Task: estimate the r2SCAN+rVV10 result for Hf1 N8 Ti1 Zr6 (#10) (+3% uniaxial strain along [010]).
Answer: average DOS within approximately ±0.4 eV of the Fermi level 0.338 states/eV per atom

Task: estimate the PW91 result for FeB (iron monoboride) (#62) (spins ferromagnetic).
Answer: average DOS within approximately ±0.2 eV of the Fermi level 0.774 states/eV per atom, spin polarization near EF -76.61 % and largest local magnetic moment (spin contribution) 1.179 μ_B
When FeB (Pnma) is measured, the ordered moment is 1.1 μB (for Fe, 4 K, magnetisation).

Q: What does GW (G₀W₀@LDA) give for CaCuF3 (P2/m)?
A: The calculated energy band gap is 5.02 eV.

Q: What does SevenNet-0 (machine-learned potential) give for Ge1 N2 O1 Si1 (#4) (+1.5% biaxial strain in the (100) plane)?
A: The volume is 13.5 A^3/atom.

Task: estimate the optB88-vdW result for rocksalt niobium nitride.
Answer: volume 10.9 A^3/atom
Measurements on it find a volume of 10.50 Å³/atom (diffraction).

Task: estimate the PBEsol+D3(BJ) result for HgZnSeTe (R3m).
Answer: minimum optical phonon frequency ω_min at the Γ point (imaginary modes negative) 26.23 cm^-1

Q: What does PBEsol give for Ni1 O3 Zr1 (#148)?
A: The D_calc is 5.920 g/cm^3, the mean nearest-neighbour (NN) spacing is 2.036 Å, the a-axis length is 5.298 Å, the c lattice constant is 13.70 Å and the ⟨dNN⟩ (Ni site, 6-fold coordination) is 2.074 Å.

Task: estimate the PBE result for Ca2 Cl1 F3 (#160) (remark: doubtful).
Answer: harmonic average of the effective mass of holes over crystal directions 2.025 m_e

Q: What does MS2 give for zincblende indium phosphide?
A: The calculated energy band gap is 1.03 eV.
In experiments on it, the band gap is 1.34 eV (zincblende, 300 K, direct).

Q: What does PW91 give for MoB2 (P63/mmc) (at 16 GPa)?
A: The average DOS within approximately ±0.4 eV of the Fermi level is 0.279 states/eV per atom.

Task: estimate the PBE+D3(BJ) result for Mo1 Nb2 Re1 S8 (#25) (-1.6% uniaxial strain along [100]).
Answer: average DOS within approximately ±0.4 eV of the Fermi level 0.249 states/eV per atom, strain-induced change in total energy 3.138 meV/atom and σ_uniaxial (tensile > 0) -3.434 GPa

Task: estimate the PW91 result for Ni2AlGe (Fm-3m) (on the lattice of Ni2MnGe).
Answer: calculated energy band gap 0.00 eV